DFT results

| Crystal | Symmetry | Theory | Result | lab value |
|---|---|---|---|---|
| tetragonal LaPaO$_4$ | P4/mmm | DFT (r2SCAN) | ρ 8.57 g/cc; E$_{hull}$ (compound itself excluded from the hull) 41 meV per atom; cohesive energy E$_c$ 7.56 eV/atom | - |
| hexagonal KHgBi | P$\bar{6}$m2 | DFT (LDA) | net magnetic moment μ 0.00 μ_B/atom | - |
| marcasite-type CrSb$_2$ | - | r2SCAN+rVV10 | formation enthalpy -0.08 eV/atom | - |
| dolerophanite (Cu$_2$O(SO$_4$)) | - | DFT-PBE | mean atomic volume 12.6 Å³ per atom | volume 11.94 Å³/atom (diffraction) |
| tetragonal BaSr$_2$ScSe$_4$Cl | I4/mcm | DFT-PBE | mean atomic volume 29.3 Å³ per atom | - |
| orthorhombic Ta$_2$BeB | Amm2 | DFT-PBE | ρ 13.08 g/cc; cohesive energy E$_c$ 7.15 eV/atom; N(E$_F$) 0.38 per eV per atom | - |
| tetragonal Li$_4$GeV$_2$SiO$_{10}$ | P$\bar{4}$m2 | r2SCAN+U | mean atomic volume 10.3 Å³ per atom | - |
| tetragonal KOH·2H$_2$O | P4/nmm | r2SCAN+rVV10 | mean atomic volume 8.6 Å³ per atom | - |
| hexagonal HfPt$_2$ | P6$_3$/mmc | DFT-PBE | net magnetic moment μ 0.00 μ_B/atom | - |
| CsCl-type CsBr | Pm-3m | r2SCAN0 | calculated minimum direct band gap 6.77 eV; ρ 4.41 g/cc; E$_{hull}$ (compound itself excluded from the hull) -308 meV per atom | band gap 7.3 eV, density 4.43 g/cm³ (CsCl type) |
| BaSiAs2 | I-42d | r2SCAN+rVV10 | ρ 4.90 g/cc; E$_{hull}$ (compound itself excluded from the hull) 23 meV per atom; cohesive energy E$_c$ 4.09 eV/atom | - |
| orthorhombic Li$_5$NiO$_4$ | Aea2 | DFT (r2SCAN) | formation enthalpy -1.76 eV/atom | - |